Computed values

When a neutral Ga-on-Al antisite in InGaAlP3 in P3m1 (24-atom cell, from the pure elements) is calculated with PET-OMAD-S (machine-learned potential), the defect formation energy is 0.36 eV.

We ran SCAN on a (10-10)-oriented wurtzite AlAs surface in P63mc, #186 (10.4 Å slab) (remark: doubtful: it includes the strain energy of another functional's geometry) and found that its surface energy is 0.78 J/m².

When InAlNSb in R3m, #160 is calculated with DFT (LDA), the volume is 20.8 Å³ per atom.

We ran DFT-HSE06 on an ultrathin sheet of WSTe in R3m, #160 (thickness of 2 layers) and found that its theoretical smallest direct gap is 1.048 eV.

When Cl incorporated on the C sublattice (site 1 of 2) in Nb2TiC3 in C2/m, #12 (1-in-15 replacement) is calculated with DFT-PBE, the substitution energy is 1.57 eV.

We ran MACE-MPA-0 (machine-learned potential) on a (010)-oriented HfWO4 surface in Cmmm, #65 (6.9 Å slab) and found that its surface energy is 0.93 J/m².

We ran DFT-PBEsol on FeCoNi in Imm2, #44 and found that its energy of formation is 0.01 eV per atom.

When Ge3Si7 in Cm, #8 is calculated with HSEsol, the theoretical widest gap near the Fermi level is 1.070 eV and the theoretical gap between filled and empty levels is 1.070 eV. As measured, Si0.7Ge0.3 (alloy, amorphous) has an optical gap of 1.55 eV (film, hydrogenated (a-Si1-xGex:H), glow discharge).

We ran DFT-PBE on Ge incorporated on the In sublattice (site 2 of 2) in ScInN2 in P-3m1, #164 (1-in-9 replacement) and found that its substitution energy is 0.61 eV.

When Fe in Fm-3m is calculated with PET-OMat-S (machine-learned potential), the volume is 10.3 Å³ per atom. In experiments on Fe (Im-3m), the volume is 11.76 Å³/atom (298 K, diffraction).

We ran PBE0 on a neutral vacancy on the Si sublattice in Ge2SiN4 in Cc, #9 (28-site supercell) (remark: doubtful) and found that its theoretical widest gap near the Fermi level is 2.371 eV.

When TiAlO3 in R3c is calculated with r2SCAN+rVV10 (remark: doubtful: it includes the strain energy of another functional's geometry), the energy of formation is -3.22 eV per atom.

When Pt6Se5STe6 in P31m, #157 is calculated with r2SCAN+D3(BJ), the volume is 22.2 Å³ per atom.

When a neutral Na antisite on the Li site in NaLiTa2O4 in P-3m1, #164 (32-atom supercell at -0.8% equibiaxial strain parallel to (0001), pure elements as reservoirs) is calculated with DFT-r2SCAN (remark: doubtful: it includes the strain energy of another functional's geometry), the defect formation energy is 0.73 eV.

We ran DFT-PBEsol on a neutral vacancy on the Si sublattice in LuScSi2O7 in C2, #5 (33-site supercell) (remark: doubtful) and found that its net spin moment of the cell is 4 μB and its largest spin moment on one atom is 0.903 μB.

When ilmenite CdSnO3 in R-3 is calculated with DFT-PBEsol, the lattice constant a is 5.493 Å, the lattice constant c is 14.99 Å, the density is 7.098 g/cm³, the mean distance to the nearest neighbour is 2.095 Å and the mean distance from Sn to its 6 nearest neighbours is 2.092 Å. In experiments on it, a = 5.453, c = 14.96 Å (ilmenite, 298 K). In experiments on CdSnO3 (perovskite type, Pnma), the density is 7.615 g/cm³ (X-ray cell volume).

When a (10-10)-oriented wurtzite ZnS surface in P63mc, #186 (9.8 Å slab) is calculated with DFT-PBEsol, the electron affinity is 3.67 eV. When ZnS (cubic, F-43m) is measured, the electron affinity is 3.9 eV (298 K).

When a (110)-oriented LiMgPtSn surface in F-43m, #216 (6.8 Å slab) is calculated with DFT-PBEsol, the work function is 4.03 eV.

When Hf incorporated on the Zr sublattice in ZrTa4C5 in R-3m, #166 (1-in-4 replacement) is calculated with DFT-r2SCAN (remark: doubtful), the density of states within about 0.4 eV of the Fermi level is 0.253 states/eV per atom.

When a sheet of Sn5ZnO6 in Pmm2 (2 layers) is calculated with PBE0@PBE (remark: doubtful), the ionization potential is 4.89 eV.

We ran HSEsol on a (100)-oriented GeSi5 surface in Imm2, #44 (7.7 Å slab, dangling bonds saturated with H) and found that its theoretical smallest direct gap is 1.841 eV.

When WMoN2 in P3m1 is calculated with DFT-PBEsol, the density of states within about 0.4 eV of the Fermi level is 0.368 states/eV per atom.

We ran r2SCAN+rVV10 on an ultrathin sheet of GeSb2Te4 in R3m, #160 (1-layer) and found that its theoretical band gap is 0.53 eV.

We ran optB88-vdW on a (010)-oriented PdIn2 surface in I4/mmm, #139 (3.7 Å slab) and found that its density of states within about 0.2 eV of the Fermi level is 0.590 states/eV per atom.